Calculated properties

We ran DFT-PBEsol on HfSnGe2O8 [Cmm2] (-2.4% biaxial strain in the (010) plane) and found that its electron band mass is 0.31 m₀.

We ran DFT-PBEsol on BiGaPt$_2$ [Pmmn, #59] (biaxial ε$_∥$ = -3%, (001) plane) and found that its density of electronic states g(E) within roughly 0.2 eV on either side of the Fermi level is 0.391 states/eV per atom and its mean biaxial stress (tension positive) is -4.540 GPa.

When rock-salt NaF (biaxial ε$_∥$ = -1%, (001) plane) is calculated with DFT-r2SCAN, the atomic volume is 11.8 Å^3/atom. Experimentally, unstrained NaF (Fm-3m) has a volume of 12.49 Å³/atom (341 K, diffraction).

When RuAsSb [Pmn21] is calculated with DFT-PBEsol, the ρ is 8.785 g/cm3, the avg. NN distance r$_{NN}$ is 2.502 angstrom, the a is 3.079 angstrom, the lattice parameter b is 6.422 angstrom, the c lattice constant is 5.694 angstrom and the average distance from the Sb site to its 4 nearest neighbors is 2.653 angstrom. In experiments on RuAsSb (loellingite, Pnnm), the density is 8.45 g/cm³ (298 K).

We ran DFT-PBE on In3ScO6 [R32] (remark: doubtful) and found that its directionally averaged hole effective mass (harmonic mean) is 1.907 m₀.

We ran DFT-PBE on Co$_2$KSe$_2$ [I4/mmm, #139] (at p = 1.5 GPa) and found that its atomic volume is 19.5 Å^3/atom.

When CoFe$_5$Mn$_2$ [Amm2, #38] is calculated with PET-OMat-S (machine-learned potential) (remark: without LO-TO splitting), the highest optical phonon frequency at Γ is 312 1/cm.

When YScAlN3 [Pm] is calculated with DFT-r2SCAN, the atomic volume is 11.6 Å^3/atom.

We ran DFT-PBEsol on Zn$_3$MgO$_4$ [I$\bar{4}$2m, #121] and found that its directionally averaged hole effective mass (harmonic mean) is 0.611 m₀.

We ran DFT-PBE on SnLi$_3$C$_2$ [Imm2, #44] and found that its atomic volume is 17.4 Å^3/atom.

We ran DFT-PBEsol on willemite-II Si$_3$N$_4$ ([001]–[110] shear strain: +3.38%) (remark: doubtful) and found that its directionally averaged hole effective mass (harmonic mean) is 1.230 m₀.

We ran DFT (LDA) on B1 ScP and found that its bulk modulus B is 111 GPa.